KO in P63/mmc / DFT-PBEsol / volume: 17.7 Å³/atom; vs observed: KO (Cmce): volume = 19.10 Å³/atom (diffraction)